DFT results

DFT-r2SCAN predicts that Ca₄Ni₄Al (No. 12) (+1.5% (010) biaxial strain) has an energy relative to the unstrained cell of 2.995 meV/atom and a mean in-plane stress, positive in tension of 1.488 GPa.
r2SCAN+D3(BJ) gives PdNb₂Se₆ (No. 12) a formation energy of -0.7 eV per atom.
DFT (LDA) gives Sr2PbO4 (Cmce) (remark: doubtful: it includes the strain energy of another functional's geometry) a formation energy of -2.3 eV per atom. Measurements on Sr2PbO4 (Pbam) find a formation enthalpy of -1565 kJ/mol, or -2.317 eV/atom (powder, 298.15 K, isoperibol solution calorimetry in 6M HCl).
DFT-r2SCAN predicts that MAX-phase Ti₂AlN (-0.8% axial strain in the [0001] direction) has a volume of 13 Å³ per atom.